Computed values

* w-BN in P63mc: r2SCAN calculated minimum direct band gap 8.991 eV; vs experimental value: BN (hexagonal (h-BN), P63/mmc): smallest direct gap 6.45 eV (film, doped, 300 K, photocurrent excitation spectroscopy)
* Nb (niobium metal) in Im3̄m, (110) surface, 9.3 Å thick layer: PBE surface energy per unit area 2.1 J/m^2; vs experimental value: Nb (Im-3m): mean surface energy 2.21 J/m² (at melting point, in vacuum, zero creep)
* C3 Ge2 Si1 in Cm, Sb_Ge (3-fold site), 1 out of 12: r2SCAN calculated HOMO-LUMO gap 0.000 eV
* C1 Cu1 Mn3 in R3̄m: AM05 net magnetization 1.3 μ_B/atom
* AlVC2 in R3m: PET-MAD-S 1.6+D3(BJ) (machine-learned potential) ΔHf 0.1 eV per atom
* C4 Ti3 W1 in R3̄m, B_C (next to 3 Ti and 3 W), 1 out of 16: PBE average DOS within approximately ±0.4 eV of the Fermi level 0.268 states/eV per atom
* C2 Hf1 N3 Zr4 in Cm, neutral Zrᵢ, 30 atoms/cell: PBE average DOS within approximately ±0.4 eV of the Fermi level 0.281 states/eV per atom
* wurtzite beryllia (101̄0) in P6₃mc, 9.3 Å thick layer: PBEsol calculated band gap 5.7 eV; vs experimental value: bulk BeO (P63mc): band gap 10.6 eV